YSc₄GaN₆ in P2/m
functional: PET-MAD-S 1.6 (machine-learned potential)
ΔHf: -1.78 eV/atom

C₂H₆N₁₀O₂ in P1̄
functional: r2SCAN+D3(BJ)
remark: doubtful: two programs disagree under rVV10
CBM effective mass: 4.51 m_e

C₂₂H₃₂O₄ in P1̄
functional: HSE06+D3(BJ)
calculated lowest direct bandgap: 4.061 eV

HgMnBr₆ in C2/m
functional: r2SCAN+rVV10
D_calc: 5.417 g/cm³
average nearest-neighbor distance ⟨dNN⟩: 2.491 Å
a: 6.707 Å
length of lattice vector b: 10.96 Å
c: 6.540 Å
lattice angle β of the conventional cell: 110.4 degrees

Mo₂W₅ in R3̄m
functional: WC
DOS near EF (about ±0.2 eV): 0.519 states/eV per atom

Ir2InB in Cmcm, -0.5% uniaxial strain along [010]
functional: r2SCAN meta-GGA
remark: doubtful: the average over energy may be far from the value at the Fermi level itself, and can even change the other way
DOS near EF (about ±0.2 eV): 0.291 states/eV per atom

ZrIr₂Co in P4/mmm
functional: DFT-LDA
cell volume per atom: 14.1 Å^3/atom

Zn₇CuO₈ in P4/mmm
functional: DFT (PBEsol)
DOS near EF (about ±0.4 eV): 0.133 states/eV per atom
spin polarization near the Fermi level: -11.56 %
modulus of rigidity (Hill average): 63.46 GPa
modulus of elasticity (Hill average): 171.2 GPa
elastic tensor component C11: 249.3 GPa
elastic tensor component C12: 157.4 GPa

Mn₂Co₃In in P3̄m1
functional: DFT (PBEsol)
maximum atom-resolved spin moment: 2.867 μ_B

B19 MoRh in Pmma, +1% biaxial strain in the (100) plane
functional: DFT (PBEsol)
DOS near EF (about ±0.2 eV): 0.816 states/eV per atom
average vF: 4.874 10⁵ m/s
total energy per atom referenced to zero strain: 4.747 meV atom⁻¹
average in-plane normal stress (+ tensile, − compressive): 5.473 GPa

Cu₂CdGeTe₄ in P1
functional: HSE06 hybrid DFT
calculated band-gap energy: 0.00 eV

Ga₅AlP₅As in P3m1
functional: DFT (PBEsol)
cell volume per atom: 20.6 Å^3/atom

Mn2Ga3 in P-3m1, -3.6% biaxial strain in the (0001) plane
functional: v2-sregTM
magnetic moment: 0.69 μB per atom

cubic CsPbCl₃, +1% biaxial (001) strain at constant perpendicular cell length
functional: vdW-DF-C09
total energy per atom referenced to zero strain: 1.602 meV atom⁻¹
average in-plane normal stress (+ tensile, − compressive): 0.702 GPa

LuFeNS in P4/mmm
functional: DFT (PBEsol)
remark: not the ground state
ΔHf: -0.83 eV/atom

CsCl-type NiMn
functional: r2SCAN meta-GGA
magnetic moment: 2.38 μB per atom

NiCu₃Al in I4mm, at p = 2.5 GPa
functional: SevenNet-0 (machine-learned potential)
cell volume per atom: 12.0 Å^3/atom

Co4Ga in I4/m, no spin
functional: PBEsol+SOC
DOS near EF (about ±0.4 eV): 1.729 states/eV per atom
energy difference ΔE relative to the calculation started from ferromagnetic (FM) order: 61.29 meV per Co atom

MnCoGe in P6₃/mmc, -0.75% axial strain in the [112̄0] direction
functional: r2SCAN meta-GGA
DOS near EF (about ±0.2 eV): 0.389 states/eV per atom
spin polarization near the Fermi level: -1.89 %
maximum atom-resolved spin moment: 3.658 μ_B
measured: MnCoGe (hexagonal Ni2In-type, P63/mmc): ordered moment = 2.4 μB (for Mn, NMR)

TiCoPtAl in F4̄3m
functional: EAM (force field)
cell volume per atom: 14.8 Å^3/atom

VAg₂ in Cmcm
functional: MACE-MPA-0 (machine-learned potential)
bulk modulus: 85 GPa

Fe₃Ir₂PdNi₆ in Pmm2, -1.2% isotropic strain within the (001) plane
functional: HSE06 hybrid DFT
calculated band-gap energy: 0.00 eV

Pb₄Sn₃S₇ in Imm2
functional: PET-OMAD-S (machine-learned potential)
ΔHf: -0.51 eV/atom

Mg₃WN₄ in C2/m, +0.5% isotropic strain within the (001) plane
functional: RS-DDH
calculated lowest direct bandgap: 4.099 eV